DFT results

Crystal, Space group, System, Method, Remark, Result, experimental value
trigonal Pt3 S1 Se2 Te3, "P3m1, #156", +1% uniaxial strain along [1-100], LDA, -, density of states within about 0.2 eV of the Fermi energy 0.348 states/eV per atom, -
orthorhombic Mo2 Pd1 Si3, "Amm2, #38", on the lattice of Mo2GeSi3, PBEsol, -, density of states within about 0.2 eV of the Fermi energy 0.781 states/eV per atom, -
InAl3N2As2, P3m1, +3.6% shear strain between [1-100] and [11-20], r2SCAN, -, density of states within about 0.2 eV of the Fermi energy 0.051 states/eV per atom; E_strain 2.543 meV per atom; τ 1.336 GPa, -
orthorhombic Sc1 Sn1, "Cmcm, #63", -, LAK, -, density of states within about 0.2 eV of the Fermi energy 0.560 states/eV per atom; Fermi-surface average of v_F 4.578 10⁵ m/s, -
ZrTaNbRu3, P4mm, -, HSE06, -, density of states within about 0.2 eV of the Fermi energy 0.752 states/eV per atom, -
tetragonal As2 Au2 Ca1, "I4/mmm, #139", -, rMGGAC, "doubtful: the run may have ended in a false, metastable or unconverged electronic or spin state", density of states within about 0.2 eV of the Fermi energy 0.319 states/eV per atom, -
tetragonal Ge1 Ta1 Ti1, "P4/nmm, #129", -, PBEsol, -, density of states within about 0.2 eV of the Fermi energy 0.551 states/eV per atom; G_Hill 72.39 GPa; E_Hill 191.5 GPa; c11 239.9 GPa; c12 180.2 GPa; c13 109.2 GPa, -
tetragonal Bi1 Mo1 Sb1, "I4/mmm, #139", +1% biaxial strain in the (001) plane, HISS, -, density of states within about 0.2 eV of the Fermi energy 0.430 states/eV per atom, -
tetragonal Pd1 Ru1 Ti4, "P4/mmm, #123", -, HSE03, -, density of states within about 0.2 eV of the Fermi energy 0.553 states/eV per atom, -
tetragonal Ba1 Mn2 Sb2, "I4/mmm, #139", -, LDA, not the ground state, density of states within about 0.2 eV of the Fermi energy 1.082 states/eV per atom; spin polarisation near the Fermi level -25.30 %; max. atomic spin moment m_s 3.123 μ_B, "ordered moment 3.83 μB (tetragonal ThCr2Si2-type, single crystal, for Mn, 6 K, single-crystal neutron diffraction)"
A15 Cr3Ge, -, -1% biaxial strain in the (001) plane, LDA, -, density of states within about 0.2 eV of the Fermi energy 0.751 states/eV per atom, -
Sr2Zn3Al5, P-4m2, -, r2SCAN+rVV10, doubtful, density of states within about 0.2 eV of the Fermi energy 0.296 states/eV per atom, -
cubic Fe2 Sn1 Ti1, "Fm-3m, #225", on the lattice of TiRu2Sn, rSCAN, doubtful, density of states within about 0.2 eV of the Fermi energy 1.164 states/eV per atom; Fermi-surface average of v_F 1.817 10⁵ m/s; spin polarisation near the Fermi level -66.44 %; max. atomic spin moment m_s 2.570 μ_B, -
rhombohedral B6 Ga1 Ti2, "R-3m, #166", -, r2SCAN+rVV10, -, density of states within about 0.2 eV of the Fermi energy 0.188 states/eV per atom, -
tetragonal C1 N2 Ti2 V1, "I4/mmm, #139", -, PBEsol, -, density of states within about 0.2 eV of the Fermi energy 0.401 states/eV per atom; G_Hill 202.5 GPa; E_Hill 496.5 GPa; c11 596.9 GPa; c12 228.2 GPa; c13 124.0 GPa, -
trigonal Ga2 La1 Si2 Y1, "P-3m1, #164", on the lattice of LaYGa2Al2, BLYP, -, density of states within about 0.2 eV of the Fermi energy 0.358 states/eV per atom, -